DFT results

At the MACE-MPA-0 (machine-learned potential) level, L12 Ni3Pd shows a lowest zone-center optical phonon frequency (negative if imaginary) of 149.7 1/cm.
At the HSE03 level, Cr2Cs3F12V in Amm2, orthorhombic shows a total magnetic moment per atom of 0.44 Bohr magnetons per atom.
According to PBE+D3(BJ), GaIn2SSe2 in Cm, monoclinic has a ΔH_f of -0.54 eV atom⁻¹.
According to r²SCAN, a neutral Va(C) center in CHf2Sn MAX phase in P63/mmc, hexagonal (32-atom cell) (remark: doubtful) has a density of states N(E) averaged over approximately E_F ± 0.4 eV of 0.372 states/eV per atom.
At the AM05 level, a (10-11)-oriented In2Sb3 surface in P-3m1, trigonal (10.7 Å film) (remark: doubtful: it includes the strain energy of another functional's geometry) shows a surface energy γ of 0.33 J m⁻².
According to r²SCAN, a sheet of FeOCl in Pmmn (3 layers) (remark: not the ground state) has a total magnetic moment per atom of 1.67 Bohr magnetons per atom.
At the WC level, a (100)-oriented B2CoFe surface in Pmn21, orthorhombic (9.0 Å film) (remark: doubtful: it includes the strain energy of another functional's geometry) shows a surface energy γ of 3.46 J m⁻².
At the GGA-PBEsol level, a Nb(Ti) center (site 3 of 3) in Al2C4Ta3Ti3 in P3m1, trigonal (1 in 12) shows a density of states N(E) averaged over approximately E_F ± 0.4 eV of 0.337 states/eV per atom.
At the GGA-PBEsol level, S2Zr in P21/c, monoclinic shows a lattice parameter along the a axis of 6.045 angstrom, a lattice constant b of 6.342 angstrom and a c of 6.303 angstrom.
According to HSEsol, a freestanding sheet of CdCl4Ni in C2/m, monoclinic (2 layers) has an EA of 4.38 eV.
According to MACE-MPA-0 (machine-learned potential), Fe2In3S8Sc in R-3m, rhombohedral has a bulk modulus K of 75 GPa.
At the PBE+D3(BJ) level, a freestanding sheet of GaInSSe in R3m, rhombohedral (2 layers) shows an average distance from each atom to its closest neighbor of 2.508 angstrom, a vertical height h between the lowest and highest atoms of 13.04 angstrom and a mean interlayer spacing ⟨d⟩ of 8.025 angstrom.
According to GGA-PBE, the (100) surface of Rh3Co2Al5 in C2/m (6.0 Å film) has an electron work function of 4.54 eV.
At the HSE06@PBE level, the (001) surface of ferruccite (NaBF4) in Cmcm (6.9 Å film) shows a calculated band gap of 9.97 eV.
According to PBEsol+U, Mn2O7V2 in C2/m, monoclinic (remark: doubtful: so small a gap may close between the k-points) has a calculated band gap of 0.10 eV. Experiment gives Mn2O7V2 (C2/m) a band gap of 1.75 eV (beta, monoclinic thortveitite-like, powder, UV-vis diffuse reflectance).
According to LDA, a (11-20)-oriented AlAsGaN surface in R3m, rhombohedral (5.3 Å film) (remark: doubtful: it includes the strain energy of another functional's geometry) has a surface energy γ of 0.74 J m⁻².